Calculated properties

[r2SCAN+rVV10] trigonal As3Ga3N4Sb2 (P3m1, #156), pressure: 1 GPa: volume = 16.7 Å3/atom
[GFN1-xTB (tight binding)] trigonal aluminum gallium nitride AlGa5N6 (P31m, #157): volume = 12.8 Å3/atom
[PBE] CdSnN2 (R3m): volume = 16.7 Å3/atom
[PW91] CdZnSe2 (R3m), +1.5% biaxial strain in the (0001) plane: volume = 27.3 Å3/atom
[PW91] trigonal SbGaP2 (P3m1, #156): volume = 27.0 Å3/atom
[MACE-MPA-0 (machine-learned potential)] CsLiH2O2 (Pm): volume = 16.7 Å3/atom
[r2SCAN] orthorhombic CsRbSiBrI5 (Imm2, #44), (001) plane strained biaxially by +1.6%: volume = 41.6 Å3/atom
[PBE+D3(BJ)] Al2SeS (P-6m2), +4.5% biaxial strain in the (0001) plane: volume = 24.3 Å3/atom
[PET-OMat-S (machine-learned potential)] TiWO5 (Amm2): volume = 13.4 Å3/atom
[LDA] tetragonal GeBiSbTe4 (I-4m2, #119): volume = 31.2 Å3/atom
[PBEsol] rhombohedral intermetallic PtNiCu3 (R3m, #160), (0001) plane strained biaxially by +3%: volume = 12.6 Å3/atom
[PBE] tetragonal gallium aluminum phosphide GaAl2P3 (I-4m2, #119): volume = 20.9 Å3/atom
[PBE] tetragonal LuBi2O4Cl (P4/mmm, #123): volume = 17.3 Å3/atom; vs experiment: volume 16.18 Å³/atom (diffraction)
[MACE-MPA-0 (machine-learned potential)] orthorhombic lithium zinc tin sulfide Li2ZnSnS4 (Pmn21, #31): volume = 21.9 Å3/atom
[PBE+D3(BJ)] orthorhombic tungsten molybdenum vanadium sulfide WMo2VS8 (Pmm2, #25), (100) plane strained biaxially by -1.5%: volume = 16.6 Å3/atom
[SevenNet-l3i5 (machine-learned potential)] 211 MAX phase vanadium aluminum carbide: volume = 12.1 Å3/atom
[PBE+D3(BJ)] BiAsTe2 (P3m1): volume = 29.6 Å3/atom
[LDA] trigonal copper indium scandium oxide Cu2InScO4 (P-3m1, #164): volume = 12.7 Å3/atom
[PBE] rhombohedral potassium tantalate (R3m, #160): volume = 13.1 Å3/atom; vs experiment: KTaO3 (Pm-3m): volume 12.69 Å³/atom (298 K, diffraction)
[MACE-MPA-0 (machine-learned potential)] LiLaCu4Ge4 (P4mm): volume = 17.8 Å3/atom
[SevenNet-l3i5 (machine-learned potential)] B2 AlRu, uniaxial [111] strain of -3%: volume = 13.5 Å3/atom; vs experiment: unstrained AlRu (Pm-3m): volume 13.39 Å³/atom (diffraction)
[PBE+D3(BJ)] monoclinic chromium vanadium sulfide CrVS4 (P2/m, #10): volume = 16.1 Å3/atom
[PET-OMAD-S (machine-learned potential)] monoclinic Si4C3Ge (Cm, #8): volume = 12.4 Å3/atom
[PBEsol] fluorite-type scandium dihydride (Fm-3m, #225): volume = 8.8 Å3/atom; vs experiment: volume 9.12 Å³/atom (diffraction)
[MS2] cubic niobium carbide (F-43m, #216): volume = 14.0 Å3/atom; vs experiment: NbC (Fm-3m): volume 11.16 Å³/atom (diffraction)
[MACE-MPA-0 (machine-learned potential)] orthorhombic GaAlAsSb (Pmm2, #25), uniaxial [100] strain of +1%: volume = 26.7 Å3/atom
[rSCAN] rhombohedral scandium indium oxide ScInO3 (R3c, #161): volume = 12.2 Å3/atom
[PBE] tetragonal intermetallic Tm2Co5Sn9 (I4/mmm, #139): volume = 19.5 Å3/atom
[PBEsol] cubic spinel CuRh2O4: volume = 10.9 Å3/atom; vs experiment: CuRh2O4 (I41/amd): volume 10.76 Å³/atom (295 K, diffraction)
[SevenNet-0 (machine-learned potential)] tetragonal GeSi7 (I-42m, #121), (001) plane strained biaxially by -0.5%: volume = 20.6 Å3/atom
[PBE+U] rhombohedral cesium cadmium manganese fluoride Cs4CdMn3F12 (R-3m, #166): volume = 18.9 Å3/atom
[PBE] orthorhombic gallium aluminum oxide GaAlO3 (Pmn21, #31): volume = 14.6 Å3/atom